DFT results

Within HSE06, CsH$_{2}$I in Pmmn (biaxial ε$_{∥}$ = +1.6%, (001) plane) is found to have a theoretical electronic band gap of 5.46 eV. In the lab, unstrained SrRu2O6 (P-31m) shows a band gap of 0.4 eV (single crystal, 10 K, Ru L3 RIXS). SrRu$_{2}$O$_{6}$ in P$\bar{3}$1m ([1$\bar{1}$00], [0001] shear strain component = +0.75%) was studied in mBJ, where its theoretical electronic band gap equals 0.00 eV. ZnHf4InC2 in P-6m2 was studied in HSE06, where its theoretical electronic band gap equals 0.00 eV. Within WC, Nb5Mo3 in P4/mmm (+1% biaxial strain in the (100) plane) is found to have a theoretical electronic band gap of 0.00 eV. Within HISS, NbMoN in P4/nmm is found to have a theoretical electronic band gap of 0.00 eV. Ag$_{3}$PS$_{2}$Te$_{2}$ in C2 was studied in GGA-PBEsol, where its theoretical electronic band gap equals 0.71 eV. Within vdW-DF-cx, Bi$_{4}$As$_{2}$Se$_{3}$S in Cm (remark: doubtful: the gap is so narrow that the bands may be crossed or inverted) is found to have a theoretical electronic band gap of 0.14 eV. ScGa$_{2}$Al$_{2}$N$_{5}$ in R3m (biaxial ε$_{∥}$ = -0.5%, (0001) plane) was studied in evGW0@r²SCAN, where its theoretical electronic band gap equals 3.98 eV.